Simulation summary

Calculations on NaAlBiH [No. 186] with PET-OMat-S (machine-learned potential) yield an incompressibility of 20 GPa.
With PET-OMat-S (machine-learned potential), we obtain for Rh<sub>2</sub>In<sub>3</sub> [No. 164] (P = 8 GPa) a lowest zone-center optical phonon frequency (negative if imaginary) of 110.5 cm⁻¹.
Calculations on RuPt2 [C2/m] with DFT-PBEsol yield an a of 3.852 Å, a cell length b of 3.852 Å, a lattice constant c of 6.150 Å, a ρ<sub>calc</sub> of 18.82 g cm⁻³, an average nearest-neighbor distance ⟨d<sub>NN</sub>⟩ of 2.686 Å and an average distance between Ru and its 12 nearest neighbours of 2.699 Å.
Calculations on ZrMoAl<sub>6</sub> [No. 123] with MACE-MPA-0 (machine-learned potential) yield an E<sub>f</sub> of -0.39 eV atom⁻¹.
Calculations on paramelaconite (Cu<sub>4</sub>O<sub>3</sub>) with r²SCAN+D3(BJ)-ATM yield an E<sub>f</sub> of -0.63 eV atom⁻¹.
Calculations on hcp cobalt metal [No. 194] with PET-OMat-S (machine-learned potential) yield a volume of 10.8 Å3/atom. When it is measured, the volume is 11.08 Å³/atom (diffraction).
With DFT-PBEsol, we obtain for CaLaIrIn [No. 38] a VRH Poisson's ratio of 0.315, a longitudinal acoustic velocity (polycrystalline average) of 3.459 km/s, a S-wave velocity of the polycrystalline material of 1.798 km/s and a Θ<sub>D</sub> (elastic) of 202.1 K.
With AM05, we obtain for LaAuN [P4/nmm] a N(E) within ~0.2 eV of E<sub>F</sub> of 0.329 states/eV per atom.
Calculations on aluminium thiophosphate (AlPS<sub>4</sub>) [No. 82] with PBEsol+D3 yield a theoretical minimum direct band gap of 2.564 eV.
Calculations on BaCa<sub>5</sub>Si<sub>2</sub>O<sub>2</sub> [No. 44] with PBEsol+D3(BJ) (remark: doubtful: it includes the strain energy of another functional's geometry) yield an energy of mixing ΔE<sub>mix</sub> (reference states: Ca<sub>3</sub>SiO and Ba<sub>3</sub>SiO, both in space group Imma) of 65.03 meV/atom.
With DFT-PBEsol, we obtain for MgCd<sub>2</sub>ZnS<sub>4</sub> [No. 160] (remark: without LO-TO splitting) a maximum zone-center phonon frequency (no LO-TO splitting) of 370 cm⁻¹.
With optB88-vdW, we obtain for SnGe<sub>6</sub>Si [No. 156] an E<sub>f</sub> of 0.07 eV atom⁻¹.
With BLYP, we obtain for LaPtNi [No. 74] (remark: doubtful: it includes the strain energy of another functional's geometry) an E<sub>f</sub> of -0.73 eV atom⁻¹.
Calculations on PdNi2AgSn2 [Cmmm] (+2.4% biaxial strain in the (100) plane) with DFT-PBEsol yield a lowest zone-center optical phonon frequency (negative if imaginary) of 24.23 cm⁻¹.
With DFT-HSE06, we obtain for GaAlAsSb [No. 26] (+0.5% (100) biaxial strain) a lowest zone-center optical phonon frequency (negative if imaginary) of 54.74 cm⁻¹.
With DFT-PBEsol, we obtain for LaLuTa<sub>2</sub>O<sub>8</sub> [No. 5] a theoretical energy gap of 3.98 eV.